First-principles data

According to PET-MAD-S 1.6 (machine-learned potential), high-temperature clinoenstatite (magnesium metasilicate) has a volume of 10.8 Å³ per atom. Experiment gives MgSiO3 (Pbca) a volume of 10.39 Å³/atom (diffraction).